Calculated properties

When CuMn2Ti3(PO4)6 [P1] is calculated with HSE06, the calculated lowest direct bandgap is 3.58 eV, the D_calc is 3.33 g/cm3 and the energy above the convex hull of competing phases is 27 meV atom⁻¹.
When Li₂SiO₃ [Cmc2₁, orthorhombic] is calculated with HSE06, the calculated lowest direct bandgap is 7.50 eV.
When LaKO₂ [R3̄m, rhombohedral] is calculated with HSE06, the calculated lowest direct bandgap is 5.24 eV, the D_calc is 4.69 g/cm3 and the energy above the convex hull of competing phases is -101 meV atom⁻¹. In the lab, it shows a density of 4.72 g/cm³ (α-NaFeO2 type, X-ray density).
We ran r²SCAN0 on NaBaAs₃O₉·3H₂O [P1̄, triclinic] and found that its calculated lowest direct bandgap is 7.00 eV, its D_calc is 3.26 g/cm3 and its energy above the convex hull of competing phases is 32 meV atom⁻¹.
We ran HSE06 on BeIn2Te4 [I-4] and found that its calculated lowest direct bandgap is 1.76 eV and its calculated SOC-corrected band gap is 1.43 eV.
When Ag₂RbCl₃ [Cmcm, orthorhombic] is calculated with HSE06, the calculated lowest direct bandgap is 3.54 eV and the calculated SOC-corrected band gap is 3.52 eV.
We ran HSE06 on Cs₃Sb₂Br₉ [P3̄m1, trigonal] and found that its calculated lowest direct bandgap is 2.38 eV. When it is measured, the band gap is 2.36 eV (trigonal).
When HgCdSeS [Cc] is calculated with HSE06, the calculated lowest direct bandgap is 0.89 eV and the calculated SOC-corrected band gap is 0.83 eV.
When fluorite ThO₂ is calculated with HSE06, the calculated lowest direct bandgap is 6.22 eV. Measurements on it find a band gap of 5.75 eV.
When InCd₂AgSe₄ [I4̄2m, tetragonal] is calculated with HSE06, the calculated lowest direct bandgap is 1.19 eV and the calculated SOC-corrected band gap is 1.11 eV.
We ran HSE06 on double perovskite MoZnBa₂O₆ and found that its calculated lowest direct bandgap is 3.68 eV and its calculated SOC-corrected band gap is 3.62 eV.
We ran HSE06 on YGa3S6 [R-3] and found that its calculated lowest direct bandgap is 2.63 eV.
We ran HSE06 on RhSrLiF₆ [P312, trigonal] and found that its calculated lowest direct bandgap is 4.70 eV.
We ran HSE06 on La₂SrO₄ [Fd3̄m, cubic] and found that its calculated lowest direct bandgap is 5.16 eV, its D_calc is 5.23 g/cm3 and its energy above the convex hull of competing phases is 61 meV atom⁻¹.
When InAsS4 [I-4] is calculated with HSE06, the calculated lowest direct bandgap is 3.36 eV.
We ran r2SCAN on RuNa₄O₄ [I4/m, tetragonal] and found that its calculated lowest direct bandgap is 0.70 eV.
When BiO₂ [C2/c, monoclinic] is calculated with r²SCAN+rVV10, the calculated lowest direct bandgap is 1.71 eV. In experiments on BiO2 (C2/c), the band gap is 2.0 eV (powder).
When Sr2GeSe4 [Ama2] is calculated with HSE06, the calculated lowest direct bandgap is 2.75 eV. Experiment gives Sr2GeSe4 (Ama2) a band gap of 2.0 eV (optical).
When HgAsP [R3m] is calculated with HSE06, the calculated lowest direct bandgap is 1.57 eV.
When Cu₄Lu₄Rb₂S₉ [C2/m, monoclinic] is calculated with r²SCANh, the calculated lowest direct bandgap is 2.08 eV, the calculated SOC-corrected band gap is 1.90 eV, the D_calc is 5.90 g/cm3 and the energy above the convex hull of competing phases is -1 meV atom⁻¹.
We ran HSE06 on SnHgCu₂Te₂S₂ [C2, monoclinic] and found that its calculated lowest direct bandgap is 0.55 eV and its calculated SOC-corrected band gap is 0.46 eV.
We ran HSE06 on UO2F2 [R-3m] and found that its calculated lowest direct bandgap is 4.99 eV.
When HfCdO₃ [Pnma, orthorhombic] is calculated with HSE06, the calculated lowest direct bandgap is 4.06 eV.
We ran HSE06 on IrZnF₆ [R3̄, rhombohedral] and found that its calculated lowest direct bandgap is 2.11 eV.